Task: estimate the LDA result for a lead metagermanate(001) slab (C2/m) (20.1 Å thin film).
Answer: valence band maximum below the vacuum level 5.60 eV

Q: What does LDA give for a sheet of ZrSSe (remark: doubtful)?
A: The valence band maximum below the vacuum level is 6.08 eV.

Task: estimate the r²SCAN result for the (001) surface of HfTiO4 (C2/m) (7.2 Å film).
Answer: valence band maximum below the vacuum level 6.43 eV

Task: estimate the PBE result for the (11-20) surface of AlBN2 (P3m1) (4.3 Å film).
Answer: valence band maximum below the vacuum level 4.87 eV

Experimentally, CdF2 (Fm-3m) has an ionisation energy of 11.7 eV (photoemission threshold, Ar-sputtered and annealed surface, UPS).
Q: What does revTPSS give for a cubic cadmium fluoride(111) slab (9.3 Å thin film)?
A: The valence band maximum below the vacuum level is 8.21 eV.

Q: What does HSE06@PBE give for a (110)-cut slab of gallium phosphide (thickness ~10 Å, As replacing the outermost P atoms)?
A: The valence band maximum below the vacuum level is 5.40 eV.

Q: What does PBE0@PBE give for the (110) surface of tetragonal SiS2 (I-42d) (13.3 Å film)?
A: The valence band maximum below the vacuum level is 7.81 eV.

Q: What does PBEsol+D3(BJ) give for the (11-20) surface of CuPt-ordered Ga2PAs (R3m) (3.9 Å film)?
A: The valence band maximum below the vacuum level is 5.30 eV.

Task: estimate the rSCAN result for an alpha-germanium(110) slab (H-passivated thin film, t = 4.0 Å).
Answer: valence band maximum below the vacuum level 5.12 eV

Task: estimate the PBE result for a 2D form of TiHf3Se8.
Answer: valence band maximum below the vacuum level 5.43 eV

Q: What does PBEsol+D3 give for an In2BAs3(11-20) slab (P3m1) (8.0 Å thin film)?
A: The valence band maximum below the vacuum level is 4.76 eV.

Q: What does PBE give for the (010) surface of LiCa4GaAs4 (Cm) (8.5 Å film)?
A: The valence band maximum below the vacuum level is 3.82 eV.

When ZnS (phase not stated) is measured, the ionisation energy is 7.5 eV.
Task: estimate the HSE06@PBE result for the (11-20) surface of wurtzite ZnS (P63mc) (5.7 Å film).
Answer: valence band maximum below the vacuum level 7.04 eV

Task: estimate the PBE result for a CuPt-ordered AlInP2(11-20) slab (R3m) (8.0 Å thin film).
Answer: valence band maximum below the vacuum level 5.53 eV

When SnSe (orthorhombic (GeS-type, Pnma)) is measured, the ionisation energy is 4.92 eV ((100) face, XPS secondary cut-off).
Q: What does PBE give for the (110) surface of rock-salt SnSe (Fm-3m) (8.4 Å film)?
A: The valence band maximum below the vacuum level is 4.49 eV.

Q: What does PBEsol+SOC give for a 2D form of Be2PI (R3m) (1-layer) (remark: doubtful)?
A: The valence band maximum below the vacuum level is 5.24 eV.

Q: What does r2SCAN+D3(BJ) give for the (110) surface of SnSiO4 (C2221) (10.2 Å film)?
A: The valence band maximum below the vacuum level is 8.81 eV.

Q: What does PBEsol give for a (001)-cut slab of Al2Si2O7 (≈9-Å-thick layer with the outermost Al substituted by Ga, indices in the ordered crystal's lattice basis)?
A: The valence band maximum below the vacuum level is 6.78 eV.

Task: estimate the HSE06@PBE result for the (100) surface of Ge4Si (C2/m) (5.7 Å film, hydrogen-capped).
Answer: valence band maximum below the vacuum level 5.41 eV

Task: estimate the PBEsol result for a NbTaMgO6(100) slab (P42nm) (7.2 Å thin film).
Answer: valence band maximum below the vacuum level 7.99 eV

Q: What does PBEsol give for a polar orthorhombic zirconia(100) slab (10.5 Å thin film) (remark: doubtful: a label or description may not fit the structure that was computed)?
A: The valence band maximum below the vacuum level is 7.34 eV.

Task: estimate the PBE+D3(BJ) result for a 2D form of 6H-lead iodide (3 layers thick).
Answer: valence band maximum below the vacuum level 6.17 eV

Q: What does PBEsol give for a GaCuSeTe(010) slab (Cc) (12.3 Å thin film)?
A: The valence band maximum below the vacuum level is 4.94 eV.

Task: estimate the HSE06@PBE result for an alpha′-gallium(III) sulfide(010) slab (Cc) (9.8 Å thin film).
Answer: valence band maximum below the vacuum level 6.94 eV

Experimentally, SrF2 (Fm-3m) has an ionisation energy of 10.96 eV (printed as work function, Fermi energy plus half the gap).
Q: What does PBE give for a PbCl2-type strontium fluoride(010) slab (5.7 Å thin film)?
A: The valence band maximum below the vacuum level is 7.39 eV.

Q: What does PBE0@PBE give for a SiGe(100) slab (Ama2) (H-passivated thin film, t = 7.8 Å)?
A: The valence band maximum below the vacuum level is 5.25 eV.

Q: What does HSE06 give for an InScYN3(11-20) slab (P3m1) (10.1 Å thin film)?
A: The valence band maximum below the vacuum level is 4.16 eV.

When the (110) surface of InSb (F-43m) is measured, the ionisation energy is 4.77 eV (single crystal, (110) face, photoelectric threshold).
Task: estimate the PBE result for the (110) surface of zinc-blende InSb (F-43m) (9.4 Å film).
Answer: valence band maximum below the vacuum level 4.57 eV

Q: What does r²SCAN give for a 2D form of TiAsI (P3m1) (2 layers thick) (remark: doubtful)?
A: The valence band maximum below the vacuum level is 5.95 eV.

Q: What does LDA give for a (0001)-cut slab of lutetium oxide (thickness ~12 Å, Se replacing the outermost O atoms)?
A: The valence band maximum below the vacuum level is 6.01 eV.

Q: What does PBEsol give for a silver bismuth sulfide(11-20) slab (R-3m) (4.0 Å thin film)?
A: The valence band maximum below the vacuum level is 4.74 eV.

Task: estimate the HSE06 result for a SnGeSTe(11-20) slab (R3m) (8.2 Å thin film).
Answer: valence band maximum below the vacuum level 4.90 eV